Calculated properties

formula; space group; case; theory; remark; result; experiment
Ge3Si; P-6m2; -2% uniaxial strain along [0001]; Tersoff (force field); -; "total energy per atom referenced to zero strain 4.410 meV atom⁻¹; uniaxial stress (tension positive) -3.243 GPa"; -
MnNbGe2; P21; -; PBEsol; -; magnetization M 0.50 μB/atom; -
Bi2S3 (bismuth sulfide); No. 166; -0.75% biaxial strain in the (0001) plane; rev-vdW-DF2; -; volume per atom 25.9 Å³ per atom; unstrained Bi2S3 (Pnma): volume = 25.36 Å³/atom (diffraction)
YGaAlN3; No. 44; -; HSE06@PBE; -; theoretical Eg 2.66 eV; -
CuPt-ordered InGaP2; No. 160; -; PW91; -; harmonic mean of the directional hole effective masses 0.135 m0; -
VPtS2Se2; No. 164; -; LDA; -; magnetization M 0.14 μB/atom; -
Sn5Ge11; P3m1; -; LDA; -; volume per atom 25.2 Å³ per atom; -
cubic scandium nitride; -; +1.6% biaxial strain in the (001) plane; PET-MAD-S 1.6 (machine-learned potential); -; volume per atom 11.5 Å³ per atom; unstrained ScN (Fm-3m): volume = 11.39 Å³/atom (diffraction)
Mn2Sb (dimanganese antimonide); No. 129; -; PET-OMat-S (machine-learned potential); not the ground state; volume per atom 16.8 Å³ per atom; volume = 18.17 Å³/atom (diffraction)
TiN (titanium nitride); -; +3% biaxial strain in the (001) plane; LDA; -; lowest Γ-point phonon frequency excluding acoustic modes (imaginary reported as negative) 456.6 cm-1; -
PbTi2NbO6; No. 123; -; PBE; -; volume per atom 11.9 Å³ per atom; -
Mo4Cr2CN5; No. 156; -3.6% biaxial strain in the (0001) plane, other dimensions held; PBEsol; -; "electronic DOS in a window of about ±0.4 eV centered on the Fermi energy 0.486 states/eV per atom; total energy per atom referenced to zero strain 68.03 meV atom⁻¹; average in-plane stress (σxx + σyy)/2 (tensile > 0) -35.36 GPa"; -
α-rhodium(III) oxide; -; +1.6% biaxial strain in the (0001) plane; r²SCAN; -; volume per atom 10.7 Å³ per atom; -
Al5BN6; No. 146; +2.4% uniaxial strain along [0001], other dimensions held; HSE06@PBE; -; theoretical direct band gap 5.620 eV; -
ZrCr6Ge6; No. 191; -; PBE; -; volume per atom 14.1 Å³ per atom; -
Fe6SnGe2Si3; No. 156; +1.2% uniaxial strain along [0001]; SevenNet-0 (machine-learned potential); -; volume per atom 14.1 Å³ per atom; -
ZrVCSn; No. 156; -; LDA; -; volume per atom 18.4 Å³ per atom; -
Ge2Bi2SeTe4; No. 8; -; PBEsol; doubtful: the k-points may have missed a band edge, or a crossing of bands; theoretical Eg 0.28 eV; -
AlBNAs; No. 187; -0.5% biaxial strain in the (0001) plane; LDA; -; volume per atom 15.0 Å³ per atom; -
B2 NbRu; No. 221; -; revPBE; -; volume per atom 16.2 Å³ per atom; volume = 16.14 Å³/atom (diffraction)
Li6PAs; No. 187; +4.5% biaxial strain in the (10-10) plane, other dimensions held; PET-MAD-S 1.6 (machine-learned potential); -; "total energy per atom referenced to zero strain 17.62 meV atom⁻¹; average in-plane stress (σxx + σyy)/2 (tensile > 0) 3.674 GPa"; -
K2PdCl4 (potassium tetrachloropalladate(II)); No. 123; -; PET-MAD-S 1.6 (machine-learned potential); -; volume per atom 29.1 Å³ per atom; volume = 28.77 Å³/atom (diffraction)
Sc3GaN4; No. 166; -; PBE; -; theoretical direct band gap 1.578 eV; -
GaInAsBi; No. 160; -; PET-OMAD-S (machine-learned potential); without LO-TO splitting; highest-frequency Γ mode without LO–TO splitting 228 cm-1; -
ZnMnSSe; No. 160; -; LDA; not the ground state; magnetization M 1.15 μB/atom; -
Ni4GeSi3; No. 146; +2.4% uniaxial strain along [1-100], other dimensions held; LDA; -; "⟨dNN⟩ 2.358 angstrom; shortest Si–X distance (X in the first shell) 2.334 angstrom; longest Si bond length in the first coordination shell 2.834 angstrom"; -
Ba2SrSn3O9; Cmmm; on the lattice of Ba2SrTi3O9; PBEsol; -; "⟨dNN⟩ 2.130 angstrom; ⟨dNN⟩ (Sn site, 6-fold coordination) 1.974 angstrom"; -
Mo4SSe7; No. 156; +1.6% biaxial strain in the (0001) plane; HSE06@PBE; -; theoretical Eg 0.95 eV; -
TaVO5; P21/m; +1.5% biaxial strain in the (010) plane; PET-OMat-S (machine-learned potential); -; "total energy per atom referenced to zero strain 4.290 meV atom⁻¹; average in-plane stress (σxx + σyy)/2 (tensile > 0) 3.275 GPa"; -
CsYTi2O6; P4/mmm; at 5 GPa; MACE-MPA-0 (machine-learned potential); -; volume per atom 12.1 Å³ per atom; -
AlN (aluminum nitride); -; -2% uniaxial strain along [0001]; PBEsol; -; volume per atom 10.5 Å³ per atom; unstrained AlN (P63mc): volume = 10.43 Å³/atom (diffraction)
Cu; Fm-3m; -; PBEsol; -; volume per atom 11.3 Å³ per atom; volume = 11.58 Å³/atom (diffraction)